DFT results

* tantalum sulfide TaS2 (P6_3/mmc): DFT-r2SCAN atomic volume 20.5 Å3/atom; vs experiment: volume 19.18 Å³/atom (diffraction)
* Cs2SnSb2 (Ibam): r²SCAN+rVV10 atomic volume 46.5 Å3/atom
* Sr2In intermetallic (I4/mmm): DFT-PBEsol atomic volume 38.7 Å3/atom
* Pt2Au intermetallic (P6_3mc): DFT-r2SCAN atomic volume 16.0 Å3/atom
* potassium calcium zinc oxide K4CaZnO4 (I222): DFT-r2SCAN atomic volume 18.1 Å3/atom
* thallium bismuth fluoride Tl2BiF5 (Amm2): r²SCAN+rVV10 atomic volume 18.4 Å3/atom
* thallium copper mercury selenide TlCuHgSe2 (Pnma): DFT-r2SCAN atomic volume 24.0 Å3/atom
* CuAg3Al8 intermetallic (P4/mmm): r²SCAN+rVV10 atomic volume 15.6 Å3/atom
* lithium niobium oxide Li3NbO3 (P-6m2): DFT-r2SCAN atomic volume 9.6 Å3/atom
* CdZn(SeCN)4 (I-4): DFT-r2SCAN atomic volume 22.1 Å3/atom; vs experiment: volume 21.24 Å³/atom (291 K, diffraction)
* chalcopyrite AgGaSe2 (I-42d): DFT-r2SCAN atomic volume 24.9 Å3/atom; vs experiment: volume 24.26 Å³/atom (diffraction)
* MgTi2B2O2 (R-3m): r²SCAN+rVV10 atomic volume 9.1 Å3/atom
* Ge(SeO3)2 (P2_1/c): DFT-r2SCAN atomic volume 14.2 Å3/atom
* SnBiPo (P4/nmm): DFT-r2SCAN atomic volume 34.1 Å3/atom
* TiCu4Ag intermetallic (F-43m): DFT-r2SCAN atomic volume 13.2 Å3/atom
* potassium tantalum sulfide KTa3S6 (P-62m): vdW-DF-cx atomic volume 23.3 Å3/atom
* Li3BiBrCl5 (P1): DFT-PBEsol atomic volume 22.6 Å3/atom
* cesium rubidium sulfide CsRbS (P4/nmm): r²SCAN+rVV10 atomic volume 37.3 Å3/atom
* lithium niobium oxide Li3NbO4 (P2/c), NSP calculation: r²SCAN+U atomic volume 9.3 Å3/atom; vs experiment: Li3NbO4 (C2/m): volume 9.39 Å³/atom (20 K, diffraction)
* KBaVO4 (Pnma): DFT-r2SCAN atomic volume 17.0 Å3/atom; vs experiment: volume 16.99 Å³/atom (diffraction)
* neodymium niobium oxide Nd3NbO7 (C222_1): DFT-r2SCAN atomic volume 14.7 Å3/atom; vs experiment: Nd3NbO7 (Cmcm): volume 14.20 Å³/atom (diffraction)
* lithium copper silicide LiCuSi (P-3m1): DFT-r2SCAN atomic volume 13.0 Å3/atom
* hafnium ruthenium boride Hf3RuB4 (Pmmm): DFT-r2SCAN atomic volume 11.7 Å3/atom
* lutetium manganese cobalt boride LuMnCoB2 (I-4m2): DFT-PBE atomic volume 11.2 Å3/atom
* scandium zirconium sulfide Sc2ZrS4 (Cmmm): DFT-r2SCAN atomic volume 19.9 Å3/atom
* BaHgSbP (P4/nmm): r²SCAN+rVV10 atomic volume 28.1 Å3/atom
* cubic CsPbCl3 (Pm-3m): DFT-r2SCAN atomic volume 36.6 Å3/atom; vs experiment: volume 35.22 Å³/atom (diffraction)
* PdTe (Fm-3m): DFT-r2SCAN atomic volume 21.6 Å3/atom; vs experiment: PdTe (P63/mmc): volume 21.17 Å³/atom (diffraction)
* niobium oxide Nb2O5 (C2): DFT-r2SCAN atomic volume 14.2 Å3/atom; vs experiment: Nb2O5 (C2/c): volume 11.91 Å³/atom (diffraction)
* SrMg3Sb2H2 (P-3m1): DFT-r2SCAN atomic volume 22.1 Å3/atom
* MoAlB4 (P6/mmm): DFT-r2SCAN atomic volume 8.6 Å3/atom
* W3P2Se6F6 (P321): r²SCAN+rVV10 atomic volume 20.9 Å3/atom